DFT results

[r2SCAN+D3(BJ)] Ta2VO6 [P42/mnm], Au substituting for Ta, 1 in 8 (remark: not the ground state): net spin magnetization integrated over the cell = 8 μB, largest single-site spin moment (m_max) = 1.668 μB
[DFT-PBEsol] GaAlS2Se [Cm], (010) surface, 5.6 Å film (remark: doubtful: the cells may differ in a second way, such as a distortion that only some of them made, so their differences needn't come from the stated change): electron affinity χ = 4.16 eV
[DFT (r2SCAN)] LiSr2RuO6 [P2_1/c, no. 14]: a-axis length = 5.555 Å, unit-cell parameter b = 5.507 Å, lattice parameter c = 9.560 Å
[BLYP+D3] Al5P4Sb [I-4] (remark: doubtful: it includes the strain energy of another functional's geometry): ΔHf = -0.78 eV per atom
[DFT-PBEsol] LaPtAuAl2 [P4/nmm, no. 129]: ΔHf = -0.94 eV per atom
[DFT (r2SCAN)] RbTi5Se8 [C2/m], neutral Ti vacancy (site 3 of 3), 28-atom cell: average DOS within approximately ±0.4 eV of the Fermi level = 0.581 states/eV per atom
[DFT-PBEsol] Ni2Si [P-62m, no. 189]: atomic volume = 10.7 Å³/atom; vs observed: Ni2Si (P63/mmc): volume 10.51 Å³/atom (diffraction)
[r2SCAN+SOC] Y3PdZn3Si2 [P-62m, no. 189], (10-10) facet, 5.9 Å thin film: work function φ = 3.09 eV